Computed values

When a (210) slab of TaNiP (Pnma) (no spin) is calculated with r²SCAN, the E_surf is 1.72 J/m². We ran r²SCAN+rVV10 on a (001) slab of LiIn2AsSe2 (I-4m2) (remark: may be polar) and found that its E_surf is 1.02 J/m². We ran r²SCAN on a (110) slab of CdSn2O5 (Cmcm) and found that its E_surf is 0.80 J/m². When BaPd3O4 (Pm-3n) is calculated with HSE06, the computed E_gap is 0.27 eV. When a (0001) slab of Zr24Ti8InPb18C16As (P3m1) (slab: large) is calculated with learned potential, on a structure that it relaxed and DFT didn't, the MLIP adsorption energy of OH at the MLIP-relaxed geometry, without DFT relaxation is 0.81 eV. We ran r²SCAN on GaAl2P3 (Cc) and found that its ΔE_f is -0.67 eV per atom. When a neutral Ag vacancy in Cs6Ag3MnTa2Te12 (Fddd) is calculated with r²SCAN+rVV10, the net moment change per monovacancy (ΔM_vac) is 1 μB. We ran r²SCAN on Rb8Al8O15(O2) (P1) and found that its cell volume per atom is 15.5 Å3/atom. When Nb2WC3 (P-62m) is calculated with r²SCAN, the density is 10.04 g/cm³, the energy relative to competing phases is 321 meV atom⁻¹, the cohesive energy of the solid is 7.45 eV per atom and the density of states at the Fermi level is 0.64 per eV per atom. When MnPd4In (Cmcm) is calculated with r²SCAN, the maximum on-site magnetic moment is 4.18 μB, the magnetisation μ_0M is 0.00 T, the unsigned degree of spin polarisation at E_F is 0.00 % and the energy of the lowest non-ferromagnetic order relative to the ferromagnetic state is -18 meV per magnetic atom. When Cs2Hg2I4Br2·H2O (Pc) is calculated with r²SCAN+rVV10, the net magnetization is 0.00 μB/atom. We ran r²SCAN on a (211) slab of W3Mo (Fm-3m) and found that its work function is 4.23 eV. We ran HSE06 on Ca2GeO4 (calcium orthogermanate) (Pnma) and found that its cell volume per atom is 14.5 Å3/atom. Measurements on it find a volume of 14.46 Å³/atom (295 K, diffraction). We ran r²SCAN on Ti2Ge2N (P6_3/mmc) and found that its net magnetization is 0.00 μB/atom. When SrAg2SiSe4 (I222) is calculated with r²SCAN+rVV10, the modulus of rigidity is 17 GPa and the modulus of elasticity in tension is 46 GPa. When LaCu3Fe4O12 (Im-3) is calculated with r²SCAN+U, the density is 6.04 g/cm³ and the energy relative to competing phases is -3 meV atom⁻¹. We ran r²SCAN on Re3MnIr4 (Pmma) and found that its spin polarization of the current (negative for minority spin) is 0.00 %, its minimum plasma energy ħω_p over all directions is 1.77 eV, its largest principal plasma frequency is 4.99 eV, its ρ_0λ is 15.7 10⁻¹⁶ Ω m², its resistivity–mean free path product along the most favorable axis is 10.0 10⁻¹⁶ Ω m² and its resistivity scaling figure of merit ρ_0 × λ (worst axis) is 57.4 10⁻¹⁶ Ω m². We ran r²SCAN+rVV10 on La3AsSe3 (R3c) and found that its net magnetization is 0.00 μB/atom. When ZnSb2O4 (zinc antimonite) (Pbcn) is calculated with r²SCAN+rVV10, the crystal elongation from the Wulff construction is 1.75, the flatness of the equilibrium crystal shape is 1.9, the percentage area of the main crystallographic form in the equilibrium habit is 46 %, the mean specific surface energy of the Wulff polyhedron is 0.36 J/m², the formation energy ΔE_f for a 5 nm crystallite is -1.414 eV per atom and the sphericity of the Wulff shape is 0.79. We ran r²SCAN on ZnGeO3 (zinc metagermanate) (P-31c) and found that its cell volume per atom is 10.0 Å3/atom. When K2Sn2O3 (P4_2/nnm) is calculated with HSE06, the computed E_gap is 1.79 eV. When SrRu2O6 (P-31m) is calculated with HSE06, the computed min. direct gap is 2.48 eV. Experimentally, it has a band gap of 0.4 eV (single crystal, 10 K, Ru L3 RIXS). We ran r²SCAN+rVV10 on WBS4 (P2_1) and found that its density is 4.59 g/cm³, its energy relative to competing phases is 15 meV atom⁻¹ and its cohesive energy of the solid is 5.17 eV per atom. When La5Os2Si2Sb2O3Br (Amm2) is calculated with r²SCAN+rVV10, the ΔE_f is -2.09 eV per atom.